Computed values

Crystal & Space group & Method & Remark & Result & experiment \\
\hline
cubic Ag$_{3}$Sn$_{2}$Ge$_{3}$As$_{6}$ & I$\bar{4}$3m, No. 217 & HSE06 & - & calculated smallest valence-to-conduction band separation at the same k-point 0.49 eV & - \\
orthorhombic BeGa$_{2}$O$_{4}$ & Pnma, No. 62 & r²SCAN & - & calculated smallest valence-to-conduction band separation at the same k-point 4.30 eV & - \\
Zn2NI & Pbca & HSE06 & - & calculated smallest valence-to-conduction band separation at the same k-point 2.94 eV & - \\
orthorhombic KLi$_{2}$Al$_{3}$AsP$_{3}$ & Imm2, No. 44 & HSE06 & - & calculated smallest valence-to-conduction band separation at the same k-point 1.07 eV & - \\
orthorhombic sulfur dioxide (SO$_{2}$) & Aea2, No. 41 & HSE06 & - & calculated smallest valence-to-conduction band separation at the same k-point 4.84 eV & - \\
cubic Tl$_{2}$Si$_{2}$O$_{5}$ & Fm$\bar{3}$m, No. 225 & HSE06 & - & calculated smallest valence-to-conduction band separation at the same k-point 4.03 eV; ρ 4.72 g/cm^3; energy relative to competing phases -19 meV per atom & - \\
Rb2AgVSe4 & P42/nnm & HSE06 & - & calculated smallest valence-to-conduction band separation at the same k-point 1.82 eV; calculated band gap including spin-orbit coupling 0.90 eV & - \\
zincblende magnesium telluride & - & HSE06 & - & calculated smallest valence-to-conduction band separation at the same k-point 3.27 eV; calculated band gap including spin-orbit coupling 2.99 eV; ρ 3.73 g/cm^3; energy relative to competing phases -505 meV per atom & band gap = 3.5 eV (quoted in the Experimental column of Table 1), band gap = 3.67 eV (2 K); MgTe (wurtzite, P63mc): density = 3.85 g/cm³ \\
orthorhombic PdPtSe$_{2}$ & Pmmm, No. 47 & HSE06 & - & calculated smallest valence-to-conduction band separation at the same k-point 0.76 eV; calculated band gap including spin-orbit coupling 0.15 eV & - \\
triclinic ZnSnP$_{2}$O$_{7}$ & P$\bar{1}$, No. 2 & HSE06 & - & calculated smallest valence-to-conduction band separation at the same k-point 5.08 eV; ρ 3.66 g/cm^3; energy relative to competing phases 35 meV per atom & - \\
trigonal InGe$_{2}$Se & P$\bar{3}$m1, No. 164 & HSE06+D3 & - & calculated smallest valence-to-conduction band separation at the same k-point 0.85 eV; calculated band gap including spin-orbit coupling 0.81 eV; ρ 5.57 g/cm^3; energy relative to competing phases 9 meV per atom & - \\
β-HfB$_{2}$O$_{5}$ & - & HSE06 & - & calculated smallest valence-to-conduction band separation at the same k-point 6.42 eV & - \\
tetragonal Na$_{4}$OI$_{2}$ & I4/mmm, No. 139 & r²SCAN+rVV10 & - & calculated smallest valence-to-conduction band separation at the same k-point 3.03 eV & - \\
pyrochlore neodymium hafnate & - & HSE06 & 4f levels left out & calculated smallest valence-to-conduction band separation at the same k-point 5.52 eV & band gap = 5.0 eV (single crystal, ultraviolet absorption) \\
rhombohedral bismuth magnesium titanate (Bi$_{2}$MgTiO$_{6}$) & R3, No. 146 & HSEsol & - & calculated smallest valence-to-conduction band separation at the same k-point 4.08 eV; calculated band gap including spin-orbit coupling 3.64 eV; ρ 7.96 g/cm^3; energy relative to competing phases 13 meV per atom & - \\
cubic B$_{3}$N$_{2}$ & I$\bar{4}$3d, No. 220 & HSE06 & - & calculated smallest valence-to-conduction band separation at the same k-point 2.75 eV; ρ 2.31 g/cm^3; energy relative to competing phases 600 meV per atom & - \\
Ba4AgHgSnSb & R3m & HSE06 & - & calculated smallest valence-to-conduction band separation at the same k-point 0.41 eV & - \\
Ag3Au3Ta2Te8 & R3m & HSE06 & - & calculated smallest valence-to-conduction band separation at the same k-point 2.03 eV & - \\
hexagonal manganese carbodiimide (MnCN$_{2}$) & P6$_{3}$/mmc, No. 194 & HSE06 & - & calculated smallest valence-to-conduction band separation at the same k-point 3.80 eV & - \\
KPbSb & Pnma & r²SCAN & - & calculated smallest valence-to-conduction band separation at the same k-point 0.75 eV & - \\
monoclinic Na$_{2}$Mg$_{2}$Al(PO$_{4}$)$_{3}$ & C2, No. 5 & HSE06 & - & calculated smallest valence-to-conduction band separation at the same k-point 6.81 eV & - \\
BaY2S4 & Pnma & HSE06 & - & calculated smallest valence-to-conduction band separation at the same k-point 2.69 eV & - \\
orthorhombic Rb$_{2}$ZnAlAs$_{2}$Br & Cmme, No. 67 & HSE06 & - & calculated smallest valence-to-conduction band separation at the same k-point 1.54 eV & - \\
rhombohedral KGdS$_{2}$ & R$\bar{3}$m, No. 166 & HSE06 & - & calculated smallest valence-to-conduction band separation at the same k-point 3.31 eV; ρ 4.06 g/cm^3; energy relative to competing phases -190 meV per atom & KGdS2 (R-3m): band gap = 3.76 eV (doped, band edge in photoluminescence excitation) \\